DFT results

WYF₆ (space group Fm3̄m) by r2SCAN → N(E) within ~0.2 eV of E_F 1.712 states/eV per atom, C11 238.0 GPa, C12 21.52 GPa, C44 -0.46 GPa
SnIr₃Ca₂ (space group R3̄m) by MACE-MPA-0 (machine-learned potential) → enthalpy of formation -0.5 eV per atom
Cu₅U (space group F4̄3m) by r2SCAN → calculated E_g 0.0 eV; vs observed: band gap 0 eV (a metal, no gap)
LuScTl2Se4 (space group P2/m) by PET-OMat-S (machine-learned potential) → frequency of the lowest Γ-point optical mode (negative values denote imaginary frequencies) 23.13 cm-1
SnAu₅ (space group R32) by HSE06 → cell volume per atom 18 Å^3/atom; vs observed: volume 17.88 Å³/atom (diffraction)
Zn₇Ir (space group Fm3̄m) by HSE06 → calculated E_g 0.0 eV
SrMgS2 (space group Pmmn) by PBEsol → B_0 56 GPa
BeMgSe₂ (space group P3m1) by PBE0@PBE → calculated direct band gap 4.317 eV